Simulation summary

The (111) surface plane of bcc indium metal (14.3 Å film) was studied in DFT-PBEsol, where its workfunction equals 4.0 eV. As measured, In (I4/mmm) has a work function of 4.12 eV. Within DFT-PBEsol, the (11-20) surface plane of SnPb2SeTe2 (P-3m1) (6.6 Å film) is found to have a workfunction of 4.3 eV. Within DFT-PBE, the (001) surface plane of C54 titanium disilicide (8.6 Å film) is found to have a workfunction of 3.7 eV. In experiments on TiSi2 (Fddd), the work function is 4 eV. Within DFT-PBEsol, the (010) surface plane of ordered Hf0.5Ti0.5Si (P2_1/m) (5.5 Å film) is found to have a workfunction of 4.0 eV. Within DFT-PBEsol, the (001) surface plane of intermetallic CaBi2 (Cmcm) (4.5 Å film) is found to have a workfunction of 3.7 eV. The (010) surface of TaIrSi (Pnma) (7.6 Å film) was studied in DFT-PBE, where its workfunction equals 4.8 eV. The (110) surface plane of NbP (niobium monophosphide) (I4_1md) (5.9 Å film) was studied in rev-vdW-DF2, where its workfunction equals 4.1 eV. The (110) surface of half-Heusler YAuSn (F-43m) (7.0 Å film) was studied in DFT-HSE06, where its workfunction equals 4.0 eV. Within DFT-PBEsol, the (10-10) surface plane of delta′-niobium(III) nitride (P6_3/mmc) (10.2 Å film) is found to have a workfunction of 3.8 eV. Experimentally, NbN (phase not stated) has a work function of 3.92 eV. The (100) surface of PtNiGe (I-4m2) (3.9 Å film) was studied in DFT-PBE, where its workfunction equals 4.9 eV. Within PW91, the (110) surface plane of CsCl-type LiAg (6.7 Å film) is found to have a workfunction of 3.6 eV. The (10-10) surface of TiCrP (P-62m) (11.1 Å film) was studied in DFT (LDA) (remark: doubtful), where its workfunction equals 3.9 eV. The (001) surface plane of MoFe2B4 (molybdenum iron boride) (Immm) (18.7 Å film) was studied in DFT-r2SCAN (remark: doubtful), where its workfunction equals 4.3 eV. Within DFT (LDA), the (110) surface plane of intermetallic MnCoNi2 (Pmmm) (5.9 Å film) (remark: not the ground state) is found to have a workfunction of 5.3 eV. Within DFT-PBE, the (110) surface plane of RuCoSi2 (ruthenium cobalt silicide) (P4/mmm) (6.2 Å film) is found to have a workfunction of 4.9 eV. Within DFT-PBE, the (010) surface plane of Ti2GaSi (titanium gallium silicide) (Pmc2_1) (5.1 Å film) is found to have a workfunction of 4.4 eV. The (110) surface plane of intermetallic MoNi4 (I4/m) (4.1 Å film) was studied in DFT-PBEsol, where its workfunction equals 4.7 eV. Within DFT-PBEsol, the (110) surface plane of intermetallic AlRhCo2 (Pmmm) (8.4 Å film) is found to have a workfunction of 4.9 eV. The (100) surface plane of YAgSb2 (yttrium silver antimonide) (P4/nmm) (4.3 Å film) was studied in DFT-PBEsol, where its workfunction equals 4.5 eV. Within DFT-PBE, the (111) surface plane of L12 TiPt3 (Pm-3m) (9.0 Å film) is found to have a workfunction of 5.2 eV. Measurements on it find a work function of 5.02 eV (single crystal, (111) face, ultraviolet photoelectron spectroscopy). A (001)-oriented slab of GeO2 (germanium oxide) (about 7 Å thick, with Nb for the outermost Ge) was studied in DFT-PBEsol, where its workfunction equals 2.9 eV. The (001) surface plane of In2B (indium boride) (Pnnm) (5.7 Å film) was studied in PBE+D4, where its workfunction equals 3.9 eV. Within DFT-PBEsol, the (110) surface of Li3In (Fm-3m) (7.0 Å film) is found to have a workfunction of 3.3 eV. Within DFT-PBEsol, the (010) surface plane of Ti3MoN2 (titanium molybdenum nitride) (Imm2) (8.3 Å film) is found to have a workfunction of 3.6 eV.